| crystal | symmetry | system | experiment | functional | result |
|---|---|---|---|---|---|
| Cs2VOF5 | I4mm | - | - | HSE | calculated band gap Eg 5.0 eV |
| V2O5 | #44 | - | V2O5 (Pmmn): volume = 12.65 Å³/atom (diffraction) | r²SCAN | mean atomic volume 13 Å³ per atom |
| Li3UO4 | #139 | - | - | r2SCAN+U | D_calc 6.40 g/cm^3; formation energy with respect to competing phases -37 meV atom⁻¹ |
| Au3NbTe4 | #215 | temperature: 300 | - | derived from AMSET without the carriers' screening of phonons (r2SCAN's bands fitted to HSE06's, with spin-orbit coupling), and from the phonons' Boltzmann equation (r2SCAN) | maximum figure of merit zT under electron doping at 300 K based on the computed lattice thermal conductivity 0.45 |
| BiCl3 | #176 | - | - | r²SCAN | electron effective mass 0.80 m_0 |
| RaPbBr4 | #123 | - | - | r2SCAN+rVV10 | net magnetization 0.0 μB per atom |
| K2AgNbS4 | #70 | - | - | HSE | calculated Eg^dir 3.06 eV |
| Na2TlLuO4 | #13 | - | - | r²SCAN | calculated Eg^dir 1.75 eV |
| Rh2BH | P63/mmc | - | - | r²SCAN | D_calc 9.84 g/cm^3; cohesive energy (E_coh) 5.06 eV atom⁻¹; DOS at EF 0.601 per eV per atom |
| SrGaCl3 | R3c | - | - | HSE | calculated Eg^dir 4.95 eV |
| Cu5AuTa2Se8 | #111 | - | - | r²SCAN | high-frequency relative permittivity 6.97 |
| ScNiP | #216 | - | - | r2SCAN+rVV10 | wavenumber of the softest optical phonon 253 cm^-1; wavenumber of the highest vibrational mode at the Brillouin zone center with TO–LO splitting 331 cm^-1 |